First-principles data

crystal; space group; method; result; measured
zinc-blende InAs; F4̄3m; vdW-DF3-opt2; lattice parameter a 6.134 Å; a = 6.058 Å (cubic)
NaSmP₂S₆; P2₁/c; PBE0; "lattice parameter a 11.901 Å; lattice parameter b 7.373 Å; unit-cell parameter c 11.131 Å; angle between the a and c axes 112.54 °"; -
hexagonal close-packed Ru; -; r2SCAN+D3; "lattice parameter a 2.694 Å; unit-cell parameter c 4.249 Å"; a = 2.706, c = 4.28 Å (powder, 293 K, X-ray diffraction)
neighborite (NaMgF₃); -; revTPSS; "lattice parameter a 5.526 Å; lattice parameter b 7.705 Å; unit-cell parameter c 5.383 Å"; a = 5.486, b = 7.66, c = 5.354 Å (250 K, diffraction, on the paper's own axes)